Simulation summary

| compound | space group | experimental value | functional | average volume per atom [A^3/atom] |
|---|---|---|---|---|
| NbRu₃ | P6₃/mmc | - | DFT-HSE06 | 14.3 |
| L10 PtMn | - | volume 13.79 Å³/atom (diffraction) | MACE-MPA-0 (machine-learned potential) | 15.0 |
| Rh2NiZn4 | I4/mmm | - | DFT-PBEsol | 14.0 |
| Ba₂CaS₃ | Immm | - | WC | 29.0 |